Calculated properties

With PBE, we obtain for orthorhombic Ge1 Si1 (Imm2) a volume of 22 Å³ per atom.
With PBEsol, we obtain for RuCuAl2 (P4/mmm) a density of states within about 0.2 eV of the Fermi level of 0.298 states/eV per atom, a mean Fermi velocity of 6.629 10⁵ m/s, a shear modulus (Hill average) of 90.89 GPa, a Young's modulus (Hill average) of 231.6 GPa, an elastic constant C11 of 267.0 GPa and an elastic constant C12 of 126.1 GPa.
Calculations on monoclinic Ge1 O8 Si3 (C2) (+4.5% biaxial strain in (001), no Poisson relaxation) with PBE yield a mean distance to the nearest neighbour of 1.649 Å, a shortest distance from Si to its first shell of neighbours of 1.631 Å and a longest distance from Si to its first shell of neighbours of 1.649 Å.
Calculations on tetragonal Hf1 S4 Ti1 (P-4m2) (under 12 GPa pressure) with AM05 (remark: doubtful: the gap is so narrow that the bands may be crossed or inverted) yield a calculated smallest direct gap of 0.251 eV.
With PET-MAD-S 1.6 (machine-learned potential), we obtain for rhombohedral As1 Ba1 Bi1 Hf1 (R3m) a shear modulus (Hill average) of 38.02 GPa, a Young's modulus (Hill average) of 92.86 GPa, an elastic constant C11 of 98.87 GPa, an elastic constant C12 of 23.57 GPa, an elastic constant C13 of 38.23 GPa and an elastic constant C33 of 104.3 GPa.
Calculations on RuCo2Ni2Si10 (R-3m) (+1% biaxial strain in the (0001) plane) with SevenNet-l3i5 (machine-learned potential) yield an energy relative to the unstrained cell of 1.265 meV/atom and a mean in-plane stress, positive in tension of 1.514 GPa.
With PBE+D3(BJ), we obtain for LiBaBi (P-62m) a volume of 33 Å³ per atom.
With optB88-vdW, we obtain for Pb2SbAsTe5 (P3m1) an energy of formation of -0.2 eV per atom.
Calculations on monoclinic Mo1 S2 Se2 W1 (Pm) (under biaxial strain of -4.5% in the (001) plane) with revPBE (remark: doubtful) yield a mean electron mass of 0.42 electron masses.
With r2SCAN, we obtain for monoclinic O5 W1 Zr1 (Pm) (under biaxial strain of +1% in the (001) plane) a hole mass (harmonic mean over directions) of 2.003 m_e, an energy relative to the unstrained cell of 2.288 meV/atom and a mean in-plane stress, positive in tension of 2.992 GPa.
Calculations on trigonal In3 N1 P1 Sb1 (P3m1) with LAK yield an energy of formation of 0.0 eV per atom.
With PBEsol, we obtain for orthorhombic Co1 Mn1 Pd2 (Pmmm) (under biaxial strain of +1.2% in the (100) plane) a calculated band gap of 0.0 eV.
With r2SCAN+rVV10, we obtain for RuNi6Al (P4/mmm) a net moment of 0.7 μB per atom.
Calculations on alpha-trisilicon tetranitride (P31c) (-3.6% biaxial strain in (0001), no Poisson relaxation) with PBEsol yield a lowest optical phonon at the zone centre (negative if imaginary) of 178.9 cm⁻¹ and a mean electronic relative permittivity of 4.277. Experimentally, unstrained Si3N4 (P63/m) has an electronic permittivity of 4.
With SevenNet-0 (machine-learned potential), we obtain for Li6CdGa5 (P3m1) a lowest optical phonon at the zone centre (negative if imaginary) of 26.27 cm⁻¹.
Calculations on triclinic Ga9 In2 N12 Y1 (P1) with HSE06@PBE yield a calculated band gap of 2.3 eV.